Benchmark for K2WO4 (C2/m)

### Formation energy
| source | value | notes |
|---|---|---|
| expt. | -1510.3 kJ/mol, or -2.2362 eV/atom | formation enthalpy |
| expt. | -1582 kJ/mol, or -2.342 eV/atom | formation enthalpy, 298.15 K, assessed thermochemical value |
| expt. | -1581 kJ/mol, or -2.341 eV/atom | formation enthalpy |
| expt. | -1580 kJ/mol, or -2.339 eV/atom | formation enthalpy, monoclinic |
| GGA-PBE | -2.223 eV/atom | calculated |
| PET-OMATPES (a learned potential that was trained on r2SCAN), at its own relaxed structure and not DFT's | -2.354 eV/atom | calculated |
| r²SCAN | -2.372 eV/atom | calculated |
| rev-vdW-DF2 | -2.328 eV/atom | calculated |
| GGA-PBEsol | -2.222 eV/atom | calculated |
| LAK | -2.466 eV/atom | calculated |
| PBE+U | -2.3 eV/atom | calculated |
| r2SCANh | -2.347 eV/atom | calculated |
| r2SCAN, corrected for spin-orbit coupling | -2.366 eV/atom | calculated |
| optB88-vdW | -2.439 eV/atom | calculated |
| revPBE+D3 | -2.181 eV/atom | calculated |
| HSE | -2.207 eV/atom | calculated |
| LDA | -2.419 eV/atom | calculated |
| PBE0 | -2.211 eV/atom | calculated |

### Density
| source | value | notes |
|---|---|---|
| expt. | 4.208 g/cm³ | monoclinic |
| GGA-PBE | 4 g/cm³ | calculated |
| r2SCAN+U | 4.23 g/cm³ | calculated |
| r²SCAN | 4.24 g/cm³ | calculated |
| GGA-PBEsol | 4.242 g/cm³ | calculated |
| derived from the RPA on the volume (on r2SCAN's orbitals) | 4.28 g/cm³ | calculated |
| r2SCAN+rVV10 | 4.36 g/cm³ | calculated |

### Highest zone-center phonon (calculated without LO-TO splitting)
| source | value | notes |
|---|---|---|
| expt. | 927 cm⁻¹ | powder, Raman spectroscopy |
| PET-OMAD-S (machine-learned potential) | 915.9 cm⁻¹ | calculated |
| GGA-PBEsol | 924.5 cm⁻¹ | calculated |
| r²SCAN | 942 cm⁻¹ | calculated |

### Volume
| source | value | notes |
|---|---|---|
| expt. | 18.36 Å³/atom | diffraction |
| HSE | 18.83 Å³/atom | calculated |
| vdW-DF2 | 19.19 Å³/atom | calculated |
| GGA-PBEsol | 18.23 Å³/atom | calculated |
| PET-OMAD-S (machine-learned potential) | 18.19 Å³/atom | calculated |
| optB86b-vdW | 18.18 Å³/atom | calculated |
| HSE06+D3 | 17.71 Å³/atom | calculated |
| rVV10 | 18.22 Å³/atom | calculated |
| r2SCANh | 18.2 Å³/atom | calculated |
| PBE+U | 19.41 Å³/atom | calculated |
| MS2 | 18.38 Å³/atom | calculated |
| PBE0 | 18.82 Å³/atom | calculated |
| GGA-PBE | 19.33 Å³/atom | calculated |
| LDA | 16.84 Å³/atom | calculated |
| BEEF-vdW | 19.78 Å³/atom | calculated |